Computed values

Cu, (110) in-plane biaxial strain of +1.5%; PET-OMAD-S (machine-learned potential); mean atomic volume 11.5 Å^3/atom; vs expt.: unstrained Cu (Fm-3m): volume = 11.81 Å³/atom (diffraction)